First-principles data

DFT (PBE) run on BaMg2Bi2 [P-3m1], -3% biaxial strain in the (0001) plane finished: lattice parameter a = 4.772 Å, cell length c = 8.488 Å, ρ = 5.992 g/cm^3, ⟨d_NN⟩ = 3.053 Å, min. Ba–1NN distance = 3.560 Å, distance from barium to the furthest atom in its first coordination sphere = 3.560 Å [lab value: unstrained BaMg2Bi2 (Al2CaSi2 type, P-3m1): a = 4.86, c = 8.22 Å (X-ray diffraction), density 5.95 g/cm³ (X-ray density)]
DFT-LDA run on CoPt2NiSi4 [Pm] (remark: doubtful: it includes the strain energy of another functional's geometry) finished: formation energy from the elements = -0.69 eV per atom
PET-OMat-S (machine-learned potential) run on trigonal TaWN₂ [P3m1], +2% uniaxial strain parallel to [0001] finished: volume = 12.5 Å^3/atom
HSE06 hybrid DFT run on AlN [P63/mmc], started as NiAs type finished: calculated energy gap = 6.22 eV [lab value: AlN (P63mc): band gap 5.9 eV]
DFT (PBEsol) run on hexagonal Ni₂Ge [P6₃/mmc], in the unit cell of Pd₂Ge finished: density of electronic states g(E) within roughly 0.2 eV on either side of the Fermi level = 0.850 states/eV per atom, largest atomic spin magnetic moment = 0.000 μ_B
MACE-MPA-0+D3(BJ) (machine-learned potential) run on tetragonal Sr₆PbSnO₂ [P4/mmm], -2% uniaxial strain parallel to [100] finished: total energy per atom referenced to zero strain = 2.866 meV atom⁻¹, axial stress under uniaxial loading (tensile positive) = -1.752 GPa
DFT (PBE) run on GaSb₃Te₆, two-dimensional crystal finished: formation energy from the elements = -0.11 eV per atom
DFT (PBEsol) run on delafossite CuAlO₂ [R3̄m] finished: wavenumber of the lowest-lying optical phonon at the Brillouin zone centre (negative if imaginary) = 152.2 cm^-1, mean electronic dielectric constant ε_∞ = 5.653, static refractive index n(0) averaged over directions = 2.378, signed birefringence (n_ε − n_ω) = -0.348 [lab value: electronic permittivity 3.6 (single crystal, along c, refractive index from interference fringes)]
PBE+D3(BJ) run on rhombohedral SbTaC₂ [R3m] finished: static dielectric constant ε_0 = 14.9
DFT (PBE) run on SnCO4 [Cc] finished: static dielectric constant ε_0 = 8.6
DFT (PBE) run on 3R-CuInO₂ finished: calculated minimum direct band gap = 0.773 eV
PBE+D3(BJ) run on monoclinic ordered AlSe₀.₇₅S₀.₂₅ [Pm] finished: hole effective mass (harmonic mean over directions) = 0.463 m_e, Hill-averaged shear modulus G_H = 18.88 GPa, Young's modulus E in the Hill approximation = 47.10 GPa, Poisson's ratio (Hill) = 0.248